We ran DFT-LDA on neutral interstitial Ge (Ge_{i}) in TiPtGe (space group #119) (under +0.8% of biaxial strain in the (001) plane (on the ordered crystal's own axes), 24-atom cell, from the pure elements) (remark: doubtful: it includes the strain energy of another functional's geometry) and found that its ΔE_f is 1.83 eV. We ran HSE06@PBE on a Ga2AlPAs2(100) slab (space group #119) (7.9 Å film) and found that its ionization energy is 5.59 eV. We ran rVV10 on an atomically thin sheet of SnO (space group #31) (2 layers) and found that its ionization energy is 5.31 eV. In experiments on SnO (P4/nmm), the ionisation energy is 4.65 eV (film, p-type, measured in air, photoelectron spectroscopy in air). We ran BLYP on a neutral Ga vacancy in B2 NiGa (space group Pm-3m) (32-atom cell) and found that its N(E) within ~0.4 eV of E_F is 0.506 states/eV per atom. When a rutile HfO2(100) slab (space group #136) (12.0 Å film) is calculated with DFT (PBE), the ionization energy is 7.59 eV. We ran PBE+D3(BJ) on a sheet of In2Al2Se3Te3 (space group Pm) (2 layers) and found that its mean nearest-neighbour (NN) spacing is 2.604 Å, its thickness between the outermost atoms is 16.76 Å and its avg. interlayer spacing is 9.818 Å. We ran DFT (r2SCAN) on Zr2AlRu3 (space group #164) and found that its calculated band gap is 0.00 eV. We ran DFT (PBEsol) on an AlNbO4(010) slab (space group #60) (11.3 Å film) and found that its ionization energy is 6.83 eV. We ran MACE-MPA-0 (machine-learned potential) on Ga4Al4Si3GeO20 (space group #1) and found that its energy relative to the composition-weighted average of GaAlGeO5 and GaAlSiO5 in their Pc forms is 1.285 meV atom⁻¹. When a L12 Mg3Sn(111) slab (7.7 Å film) is calculated with DFT (PBEsol), the surface formation energy is 0.62 J/m2. When a neutral O monovacancy (VO) (site 2 of 4) in ZrO2 (space group #12) (36-atom cell) is calculated with DFT (PBEsol), the mean outward displacement of first-shell atoms from the defect site is 0.004 Å and the displacement d_max of the most displaced host atom is 0.135 Å. When neutral Fe on the Pd site (FePd) in L12 Pd3Fe (space group #221) (32-atom cell) is calculated with DFT-LDA, the N(E) within ~0.4 eV of E_F is 1.057 states/eV per atom, the spin polarization ratio near the Fermi energy is -47.72 %, the total spin moment per cell is 35.22 μ_B and the largest on-site spin moment is 3.113 μ_B. We ran PBE+D3 on Ag2CuIn (space group #119) and found that its calculated band gap is 0.00 eV. We ran optB88-vdW on the (010) surface of In3Al2As4Sb (space group Cm) (8.5 Å film) and found that its electron affinity (EA) is 4.16 eV. We ran DFT (PBEsol) on a PtNiGeSi(010) slab (space group #26) (18.0 Å film) (remark: doubtful: it includes the strain energy of another functional's geometry) and found that its surface formation energy is 2.07 J/m2. When the (010) surface of Na2CuF4 (space group P21/c) (9.2 Å film) is calculated with MACE-MPA-0 (machine-learned potential), the surface formation energy is 0.51 J/m2. We ran r2SCAN+D3(BJ) on Sn3S2Se4 (space group #8) and found that its formation energy per atom is -0.48 eV atom⁻¹. When neutral Al on the Cu site (AlCu) in CuInAlO4 (space group #160) (28-atom cell) is calculated with DFT (PBEsol) (remark: doubtful), the N(E) within ~0.4 eV of E_F is 0.238 states/eV per atom and the spin polarization ratio near the Fermi energy is -76.82 %. We ran HSE06@PBE on a RbTlO(100) slab (space group #129) (10.2 Å film) and found that its calculated direct band gap is 1.946 eV. We ran DFT (PBE) on ScHF2 (space group #123) and found that its unit-cell parameter a is 4.050 Å and its length of lattice vector c is 3.915 Å. When neutral Ta on the W site (TaW) in YTaW4 (space group #216) (24-atom cell, from the pure elements) is calculated with DFT (PBEsol), the ΔE_f is 0.09 eV. When ZrTi3Si3Ge (space group #6) is calculated with DFT (PBEsol), the unit-cell parameter a is 5.078 Å, the b-axis lattice constant is 3.685 Å and the length of lattice vector c is 6.639 Å. We ran DFT (PBE) on neutral In on the Ca site (InCa) in CaIn2As2 (space group #194) (30-atom cell, from the pure elements) and found that its ΔE_f is 2.68 eV. When an atomically thin sheet of InGaSSe is calculated with HSE06@PBE (remark: doubtful), the ionization energy is 6.69 eV. When an alpha-Zr(10-10) slab (13.8 Å film) is calculated with DFT (PBE) (remark: doubtful: it includes the strain energy of another functional's geometry), the surface formation energy is 1.66 J/m2. In the lab, Zr (α (hcp), P63/mmc) shows a mean surface energy of 1.9 J/m². When an atomically thin sheet of Pt2SSe3 (space group #10) (1 layer) is calculated with DFT (PBEsol), the ionization energy is 4.79 eV. When the (110) surface of rock-salt NaCl (space group Fm-3m) (15.8 Å film) is calculated with DFT (PBEsol), the electron affinity (EA) is 1.88 eV. Experimentally, NaCl (Fm-3m) has an electron affinity of 0.8 eV (published photoelectric threshold minus luminescence-excitation gap). When MgZn3 (space group P63/mmc) is calculated with PET-OMAD-S (machine-learned potential), the second-order elastic constant C44 is 29.61 GPa, the Hill-averaged Poisson ratio is 0.335, the longitudinal acoustic velocity (polycrystalline average) is 4.118 km s⁻¹, the transverse wave speed c_T in a polycrystalline solid is 2.054 km s⁻¹ and the Debye temperature Θ_D from the average sound velocity is 276.1 K. We ran DFT (PBE) on a β-InGaO3(100) slab (19.1 Å film) and found that its ionization energy is 6.71 eV. When C7Si (space group P3m1) is calculated with hybrid DFT (HSE06), the calculated band gap is 1.91 eV. When an atomically thin sheet of HfSTe (space group #156) (2 layers) is calculated with vdW-DF-C09, the electron work function is 4.84 eV. We ran PET-OMat-S (machine-learned potential) on MgSc2V2Cd (space group Cmmm) (remark: without LO-TO splitting) and found that its top zone-centre optical mode is 263 cm⁻¹.